* monoclinic CaAg2SiSSe3 (Cm): MACE-MPA-0 (machine-learned potential) lowest zone-center optical phonon frequency (negative if imaginary) 29.45 cm⁻¹
* Cu3Au-type Ir3Hf: DFT (LDA) B_0 324 GPa; vs measured: bulk modulus 279 GPa (powder, high-pressure X-ray diffraction)
* orthorhombic Ag4CaSrGe2S8 (P222): vdW-DF2 (remark: doubtful: it relaxed to a cell whose proportions differ from the given one's by over 8%) mean atomic volume 25 Å³ per atom
* trigonal Zr2HfSe3Te3 (P3m1): r2SCAN+rVV10 cell length a 3.860 Å, length of lattice vector c 19.63 Å, ρ 6.430 g/cm3, average distance from each atom to its closest neighbor 2.779 Å
* tetragonal ZnPbS2 (I-42d): DFT (LDA) (remark: doubtful: it includes the strain energy of another functional's geometry) heat of formation -0.6 eV/atom
* trigonal S (P3221), uniaxial ε_[0001] = +1.5%, ε_⊥ = 0: HSE06+D3 calculated band-gap energy 3.3 eV; vs measured: unstrained S (Fddd): band gap 2.5 eV
* InAlBP3 (Imm2): DSH calculated direct band gap 1.277 eV
* trigonal TaZrTiSe6 (P3m1): rVV10 mean atomic volume 24 Å³ per atom
* YSc2ZnN (P4/mmm): HISS calculated band-gap energy 0.0 eV
* monoclinic LiAs3O8 (C2/m), +3% equibiaxial strain in (001): GW (G₀W₀@HSE06) calculated band-gap energy 4.1 eV
* monoclinic PtS2F2 (C2/m), P = 4.5 GPa: rev-vdW-DF2 mean atomic volume 17 Å³ per atom
* ThSi2-type USi2: DFT (r2SCAN) cell length a 3.865 Å, length of lattice vector c 14.08 Å, ρ 9.287 g/cm3, average distance from each atom to its closest neighbor 2.514 Å; vs measured: a = 3.98 Å (X-ray diffraction), density 8.98 g/cm³ (body-centred tetragonal, theoretical density)
* rhombohedral LiNCO (R3m): DD-RSH-CAM calculated direct band gap 8.963 eV
* trigonal V3Se4Te2 (P3m1), NM calculation: r2SCAN+D3(BJ) (remark: doubtful: it includes the strain energy of another functional's geometry) relative energy vs. FM start 180.8 meV per V atom
* Ba2ZnO3 (Immm), -1% uniaxial strain along [100]: DSH calculated band-gap energy 3.3 eV
* orthorhombic GaRe5 (Cmmm): DFT (r2SCAN) electronic density of states near the Fermi level (within about 0.2 eV) 0.886 states/eV per atom
* tetragonal Bi2CuAgO2S2 (P-4m2): WC electron effective mass m* 0.23 m_e
* triclinic C8H8OSe2 (P-1), P = 2 GPa: HSE06+D3 cell length a 6.567 Å, unit-cell parameter b 7.704 Å, length of lattice vector c 8.052 Å, ρ 2.475 g/cm3, average distance from each atom to its closest neighbor 1.224 Å, shortest C nearest-neighbour distance 1.086 Å
* rhombohedral Sn2Ge2Si3 (R3m): SevenNet-l3i5 (machine-learned potential) heat of formation 0.1 eV/atom
* orthorhombic Nb2O5 (Pmma): DFT (r2SCAN) cell length a 7.365 Å, unit-cell parameter b 3.838 Å, length of lattice vector c 6.182 Å, ρ 5.051 g/cm3, average distance from each atom to its closest neighbor 1.929 Å; vs measured: Nb2O5 (monoclinic): density 4.6 g/cm³
* tetragonal BiNdSbO4Br (I4/mmm): hybrid DFT (HSE06) magnetic moment 0.4 Bohr magnetons per atom
* orthorhombic Hf2P3 (Cmcm): DFT (LDA) (remark: doubtful: it includes the strain energy of another functional's geometry) heat of formation -0.9 eV/atom
* trigonal Pb7Nb10 (P-31m): r2SCAN+SOC mean atomic volume 21 Å³ per atom
* NaSr2Fe2N3 (C2/c): DFT (r2SCAN) maximum spin magnetic moment on a single atom 2.727 μB
* triclinic C28H30O2S2 (P-1), P = 3 GPa: rVV10 (remark: doubtful: the cell isn't fully relaxed; without LO-TO splitting) highest-frequency Γ mode without LO–TO splitting 3150 cm⁻¹
* rhombohedral IrCdF6 (R-3), at the lattice parameters of HgIrF6: hybrid DFT (HSE06) calculated band-gap energy 2.1 eV
* trigonal Al4CuAg2Ni (P3m1): DFT (r2SCAN) mean atomic volume 15 Å³ per atom
* VSnS2Se2 (Pm), +1.5% biaxial strain in the (100) plane: DFT (LDA) calculated band-gap energy 0.0 eV
* SrPbBi4O8 (Cm): DFT (r2SCAN) electron effective mass m* 0.51 m_e
* trigonal Zr3Se2Te4 (P-3m1): optB88-vdW B_0 29 GPa
* cubic Rh3IrHf4As4 (P-43m): vdW-DF-cx (remark: doubtful: it includes the strain energy of another functional's geometry) heat of formation -0.9 eV/atom
* tetragonal Zn4AuBa5 (P4/mmm): BEEF-vdW electronic density of states near the Fermi level (within about 0.2 eV) 0.918 states/eV per atom